Calculated properties

Within DFT (LDA), W incorporated on the Ta sublattice in rhombohedral NbTaLi<sub>2</sub>O<sub>6</sub> [#146] (1 in 4) is found to have a computed largest energy gap near the Fermi level of 2.791 eV and a computed energy gap between occupied and unoccupied states of 0.000 eV.
A neutral F interstitial in trigonal ordered WS<sub>1.5</sub>Se<sub>0.5</sub> [#156] (24-atom cell) was studied in PBE+D3(BJ), where its computed largest energy gap near the Fermi level equals 0.630 eV and its computed energy gap between occupied and unoccupied states equals 0.000 eV.
A neutral Ge self-interstitial in rhombohedral TiMg<sub>2</sub>GeO<sub>6</sub> [#146] (40-atom cell) was studied in DFT (LDA), where its computed largest energy gap near the Fermi level equals 1.644 eV and its computed energy gap between occupied and unoccupied states equals 1.525 eV.
trigonal GaIn<sub>2</sub>As<sub>3</sub> [#156] was studied in DFT-HSE06, where its computed largest energy gap near the Fermi level equals 0.426 eV and its computed energy gap between occupied and unoccupied states equals 0.426 eV.
A neutral N vacancy defect (site 2 of 4) in α-silicon nitride (28-atom cell) was studied in PBE0, where its computed largest energy gap near the Fermi level equals 3.102 eV, its computed energy gap between occupied and unoccupied states equals 0.000 eV, its M<sub>tot</sub> per cell equals 1 μB and its highest spin moment of any atom equals 0.110 μB. In the lab, undoped Si3N4 (P31c) shows an optical gap of 5.6 eV (powder, diffuse reflectance edge).
Within DFT-PBE, trigonal HfSiC<sub>2</sub> [#156] is found to have a computed largest energy gap near the Fermi level of 1.251 eV and a computed energy gap between occupied and unoccupied states of 1.251 eV.
Within DFT-PBE, P incorporated on the S sublattice (site 4 of 6) in trigonal Zn<sub>5</sub>MgS<sub>6</sub> [#156] (1 in 18) is found to have a computed largest energy gap near the Fermi level of 1.682 eV and a computed energy gap between occupied and unoccupied states of 0.000 eV.
Within DFT-PBE, Te incorporated on the I sublattice in a sheet of MgI<sub>2</sub> (magnesium iodide) (1 in 24) is found to have a computed largest energy gap near the Fermi level of 3.049 eV and a computed energy gap between occupied and unoccupied states of 0.000 eV.
monoclinic Sc<sub>5</sub>YN<sub>6</sub> [#10] was studied in DFT-HSE06, where its computed largest energy gap near the Fermi level equals 0.918 eV and its computed energy gap between occupied and unoccupied states equals 0.918 eV.
Within DFT-PBEsol, LiGe2N3 [Cmc21] is found to have a computed largest energy gap near the Fermi level of 2.890 eV and a computed energy gap between occupied and unoccupied states of 2.890 eV. As measured, it has a band gap of 4.16 eV.
rhombohedral AlIn<sub>2</sub>ScO<sub>6</sub> [#146] was studied in DFT-HSE06, where its computed largest energy gap near the Fermi level equals 4.504 eV and its computed energy gap between occupied and unoccupied states equals 4.504 eV.
A neutral Se vacancy defect (site 4 of 7) in monoclinic SnGe<sub>7</sub>SSe<sub>7</sub> [#6] (32-atom cell) was studied in DFT (LDA), where its computed largest energy gap near the Fermi level equals 0.546 eV and its computed energy gap between occupied and unoccupied states equals 0.546 eV.
A neutral La vacancy defect in trigonal LaYO<sub>3</sub> (lanthanum yttrium oxide) [#156] (30-atom cell) was studied in DFT (LDA), where its computed largest energy gap near the Fermi level equals 4.052 eV and its computed energy gap between occupied and unoccupied states equals 0.000 eV.
Neutral antisite Cd on the Zn sublattice (next to 1 S and 3 Se) in trigonal ZnCdSSe [#156] (32-atom cell) was studied in HSE06@PBE, where its computed largest energy gap near the Fermi level equals 1.575 eV and its computed energy gap between occupied and unoccupied states equals 1.575 eV. Experimentally, Cd0.5Zn0.5S0.5Se0.5 (wurtzite, P63mc) has a band gap of 2.43 eV (film, 300 K, optical transmission).
Neutral antisite Ag on the Cs sublattice in cubic BiAgCs<sub>2</sub>F<sub>6</sub> [#225] (30-atom cell) was studied in PBE0@PBE, where its computed largest energy gap near the Fermi level equals 4.828 eV and its computed energy gap between occupied and unoccupied states equals 4.828 eV.
Within DFT-HSE06, hexagonal WS<sub>2</sub> (tungsten disulfide) [#194] is found to have a computed largest energy gap near the Fermi level of 1.501 eV and a computed energy gap between occupied and unoccupied states of 1.501 eV. Measurements on it find a band gap of 1.35 eV (indirect).
Within DFT-PBE, Al incorporated on the Sn sublattice (site 2 of 2) in rhombohedral Sn<sub>2</sub>CdMgO<sub>6</sub> [#146] (12.5% Al) is found to have a computed largest energy gap near the Fermi level of 1.764 eV and a computed energy gap between occupied and unoccupied states of 0.000 eV.
Ga incorporated on the Si sublattice in rhombohedral CdZnGeSiO<sub>6</sub> [#146] (1 in 4) was studied in DFT-PBE, where its computed largest energy gap near the Fermi level equals 2.386 eV and its computed energy gap between occupied and unoccupied states equals 0.000 eV.
Neutral antisite Ge on the Zr sublattice in tetragonal Zr<sub>2</sub>GeSiO<sub>8</sub> [#115] (24-atom cell) was studied in DFT-HSE06, where its computed largest energy gap near the Fermi level equals 5.678 eV and its computed energy gap between occupied and unoccupied states equals 5.678 eV.
Within HSE06@PBE, rutile germania [#136] is found to have a computed largest energy gap near the Fermi level of 2.985 eV and a computed energy gap between occupied and unoccupied states of 2.985 eV. As measured, it has a band gap of 4.68 eV (rutile).
Within DFT (LDA), Sb incorporated on the Se sublattice (site 2 of 3) in trigonal ordered GaSe<sub>0.75</sub>S<sub>0.25</sub> [#156] (1 in 12) is found to have a computed largest energy gap near the Fermi level of 0.436 eV and a computed energy gap between occupied and unoccupied states of 0.000 eV.
hexagonal KS (dipotassium disulfide) [#189] was studied in HSE06@PBE, where its computed largest energy gap near the Fermi level equals 2.513 eV and its computed energy gap between occupied and unoccupied states equals 2.513 eV.
A neutral O vacancy defect (next to 1 Nb and 2 Ta) in monoclinic NbTaO<sub>5</sub> [#6] (28-atom cell) was studied in DFT-HSE06, where its computed largest energy gap near the Fermi level equals 2.423 eV and its computed energy gap between occupied and unoccupied states equals 0.749 eV.
orthorhombic VHfO<sub>4</sub> [#31] was studied in DFT-PBE (remark: doubtful), where its computed largest energy gap near the Fermi level equals 1.000 eV.
A neutral C vacancy defect (next to 3 Si and 1 Sn) in tetragonal ordered Sn<sub>0.2</sub>Si<sub>0.8</sub>C [#82] (30-atom cell) was studied in HSE06+D3(BJ), where its computed largest energy gap near the Fermi level equals 1.342 eV and its computed energy gap between occupied and unoccupied states equals 1.105 eV.
rhombohedral BiLi<sub>2</sub>AsO<sub>6</sub> [#146] was studied in HSE06@PBE (remark: doubtful), where its computed largest energy gap near the Fermi level equals 2.981 eV.
A neutral Ag self-interstitial in monoclinic AgP<sub>2</sub> (silver diphosphide) [#14] (24-atom cell) was studied in rSCAN (remark: doubtful), where its computed largest energy gap near the Fermi level equals 0.722 eV.
Within HSE06@PBE, neutral antisite Sn on the Ge sublattice in monoclinic Sn<sub>2</sub>GeSiO<sub>8</sub> [#6] (48-atom cell) is found to have a computed largest energy gap near the Fermi level of 3.542 eV and a computed energy gap between occupied and unoccupied states of 3.542 eV.
monoclinic GeSiN<sub>2</sub>O [#4] was studied in DFT-PBEsol, where its computed largest energy gap near the Fermi level equals 3.770 eV and its computed energy gap between occupied and unoccupied states equals 3.770 eV.
Within DFT-HSE06, In incorporated on the Zn sublattice in trigonal ZnCdMgTe<sub>3</sub> [#156] (1 in 4) (remark: doubtful) is found to have a computed largest energy gap near the Fermi level of 0.997 eV, a M<sub>tot</sub> per cell of 0.000 μB and a highest spin moment of any atom of 0.000 μB.
triclinic ordered Si<sub>0.5</sub>Ge<sub>0.5</sub> [#1] was studied in mBJ, where its computed largest energy gap near the Fermi level equals 1.204 eV and its computed energy gap between occupied and unoccupied states equals 1.204 eV. When Si0.5Ge0.5 (alloy, amorphous) is measured, the optical gap is 1.43 eV (film, hydrogenated a-Si,Ge:H, about 50 at.% Ge, magnetron sputtered, Tauc plot).
F incorporated on the O sublattice in tetragonal AuRbO [#139] (25% F) was studied in HSE06@PBE (remark: doubtful), where its computed largest energy gap near the Fermi level equals 1.079 eV.